Computed values

hexagonal Mn2AsP2 in No. 194, using the Mn2SbP2 cell parameters / rev-vdW-DF2 / density of states within about 0.2 eV of the Fermi energy: 0.666 states/eV per atom / degree of spin polarisation around E_F: -18.75 % / maximum atom-resolved spin moment: 2.186 μ_B
cubic RuCo in No. 221 / r2SCAN / magnetization M: 1.71 μ_B/atom
α-boron in No. 166, uniaxial strain ∥ [1-100]: +1.5% / PBEsol (remark: without LO-TO splitting) / top zone-centre optical mode: 1178 cm⁻¹
In5Ga2NAs6 in R3m / PET-OMAD-S (machine-learned potential) (remark: without LO-TO splitting) / top zone-centre optical mode: 493 cm⁻¹
beta-Ge3N4 in P63/m, -1.5% biaxial strain in the (0001) plane / PBEsol / E_strained − E_unstrained: 7.958 meV per atom / ⟨σ_∥⟩ (tension positive): -6.295 GPa
SnC in P63mc / r2SCAN / calculated density: 6.745 g/cm³ / mean nearest-neighbour (NN) spacing: 2.185 Å / a-axis length: 3.569 Å / unit cell dimension c: 11.67 Å / mean distance between the tin site and the 4 closest atoms: 2.186 Å
Bi2O3 in P-3m1 / PBE / electron band mass: 0.27 mₑ
bcc tungsten / r2SCAN / density of states within about 0.2 eV of the Fermi energy: 0.392 states/eV per atom / Fermi velocity averaged over the Fermi surface: 8.544 10⁵ m/s
zinc-blende indium phosphide in No. 216, ε_biax = +2.4% in the (110) plane / vdW-DF-cx / volume: 27.0 Å³/atom; vs experiment: unstrained InP (F-43m): volume 25.03 Å³/atom (diffraction)
orthorhombic MoCrO6 in No. 38, ε_biax = +1.5% in the (001) plane / HSE06 / computed E_g: 2.72 eV
monoclinic Cd2MnZnTe4 in No. 8, uniaxial strain ∥ [100]: +3% / r2SCAN0 / magnetization M: 0.62 μ_B/atom
Ag6PbO5 in I4mm / MACE-MPA-0 (machine-learned potential) (remark: without LO-TO splitting) / top zone-centre optical mode: 401 cm⁻¹
trigonal Al5BN6 in No. 156, at 2.5 GPa / PBEsol / electron band mass: 0.36 mₑ
CuPt-ordered Ga0.5Al0.5As / PBEsol0 (remark: doubtful: the k-mesh, or the interpolation on it, may be too coarse) / computed direct band gap: 2.254 eV
orthorhombic lithium orthozirconate (Li4ZrO4) in No. 63 / HSE06 / computed direct band gap: 6.355 eV
monoclinic ZrTiWSi6 in No. 3, +1.5% biaxial strain in (001), no Poisson relaxation / LAK / density of states within about 0.2 eV of the Fermi energy: 0.240 states/eV per atom
Cu2ZnSnS3Se in C2 / PBEsol / E_form: -0.45 eV/atom
monoclinic silica (SiO2) in No. 15, uniaxial strain ∥ [100]: -1.5% / PET-OMAD-S+D3(BJ) (machine-learned potential) / volume: 13.8 Å³/atom; vs experiment: unstrained SiO2 (P3221): volume 12.56 Å³/atom (diffraction)
CeAgCuGe2 in I-4m2, +1% biaxial strain in the (001) plane, other dimensions held / PET-OMat-S (machine-learned potential) / E_strained − E_unstrained: 2.085 meV per atom / ⟨σ_∥⟩ (tension positive): 1.702 GPa
ordered Ta0.5Nb0.5MoSe4, 2D form, uniaxial strain of -0.75% in the sheet plane, transverse to the shortest primitive vector / PBE / density of states within about 0.2 eV of the Fermi energy: 0.608 states/eV per atom / E_strained − E_unstrained: 0.545 meV per atom / 2D uniaxial stress σ (positive in tension): -0.662 N/m
monoclinic SnSi5Ge6 in No. 5, uniaxial strain ∥ [010]: +3% / HSE06@PBE (remark: doubtful: the step to a band edge, which was taken from another method's bands, may not hold here) / computed E_g: 0.80 eV
Sn5Si3 in P3m1, -1.5% biaxial strain in the (0001) plane / MACE-MPA-0 (machine-learned potential) / volume: 28.9 Å³/atom
hafnium disulfide (HfS2), 2D form, biaxial strain ε_∥ = +2.25% / PBE / frequency of the lowest Γ-point optical mode (negative values denote imaginary frequencies): 135.0 cm⁻¹
orthorhombic ordered Hg0.5Zn0.5O in No. 65, uniaxial strain ∥ [100]: +2.4% / PBE / volume: 16.0 Å³/atom
pyrite copper disulfide, uniaxial [111] strain of -3%, laterally clamped / r2SCAN (remark: doubtful) / E_strained − E_unstrained: 7.707 meV per atom
TaTiSi2 in R-3m, -3% biaxial strain in the (0001) plane, other dimensions held / r2SCAN / computed E_g: 0.00 eV
tetragonal Be3HgO4 in No. 121 / PBE / shear modulus (VRH average): 75.32 GPa / polycrystalline Young's modulus (Hill): 195.9 GPa / elastic stiffness c11: 250.8 GPa / elastic stiffness c12: 132.6 GPa / elastic stiffness c13: 126.8 GPa
monoclinic ordered IrGe0.25Si0.75 in No. 6 / PBEsol (remark: doubtful: it includes the strain energy of another functional's geometry) / E_form: -0.61 eV/atom
tetragonal ordered Ba0.5Ca0.5HfO3 in No. 123 / SevenNet-l3i5 (machine-learned potential) / volume: 14.3 Å³/atom
Ti3TaO8 in Immm / PBE / magnetization M: 0.07 μ_B/atom
monoclinic TiSi2O6 in No. 5 / PBEsol (remark: doubtful) / electron band mass: 5.67 mₑ
Sr2MgWO6 in Fm-3m / PBE / bulk modulus B_0: 130 GPa